Simulation summary

compound, space group, case, experiment, method, remark, result
KCoO2, P63/mmc, -, -, r2SCAN, -, bulk modulus 147 GPa
Lu2Te3 (lutetium(III) telluride), Fddd, -, -, r2SCAN+D4, -, computed bandgap energy 0.86 eV
Os2Ni37O40, P1, -, -, r2SCAN+U, -, computed bandgap energy 0.79 eV
Sc4Pt3GeO14, R-3m, -, -, r2SCAN, -, bulk modulus 227 GPa
Co2Ni9O12, C2/m, -, -, r2SCAN+U, -, bulk modulus 195 GPa
Rh6Na11KF36, P3, -, -, r2SCANh, the magnetic order is undecided, magnetic moment per atom 0.00 μB/atom
BeLaBaO3F, P-6m2, -, -, HSE06, -, computed minimum vertical gap between the valence and conduction bands 3.91 eV
AgNdCl4, P4/nbm, -, -, r2SCAN+rVV10, -, crystal density 4.36 g/cm³; signed distance to the hull of all other phases (positive above) 48 meV/atom
ZrAs2 (zirconium diarsenide), P4/nmm, -, -, r2SCAN, -, magnetic moment per atom 0.00 μB/atom
NaCa14Ru(O2)16, C2/m, -, -, r2SCAN, -, bulk modulus 95 GPa
Ba5Sb2O2, Amm2, -, -, an optimally tuned hybrid with spin-orbit coupling, -, computed bandgap energy 1.03 eV
HgPd9Ca2, P4/mmm, compare: mixture, -, BEEF-vdW, -, DFT formation energy E_form (BEEF-vdW) -0.380 eV/atom; BEEF-vdW ensemble spread in E_form 0.120 eV/atom; ensemble error estimate for the energy with respect to the mixture of competing phases 51 meV/atom; proportion of ensemble members predicting it to be more stable than the competing-phase mixture 33 %
VK2Te3O12, R-3m, -, -, "r2SCAN+rVV10, without spin-orbit coupling, averaged at 300 K, over all directions", -, direction-averaged hole mass 10.42 m_e
columbite-type nickel metavanadate(0 1 0), -, -, -, "HSE06, as a correction to r2SCAN+U+rVV10", -, ionization energy I from DFT-HSE06 8.75 eV; hybrid-functional (HSE06) electron affinity at the most stable facet 5.73 eV
AuNa2KO2, Ibam, -, AuNa2KO2 (Pnnm): volume 18.71 Å³/atom (diffraction), r2SCAN, -, V/N 16.4 Å³/atom
ScTaC, Imma, -, -, r2SCAN, -, magnetic moment per atom 0.00 μB/atom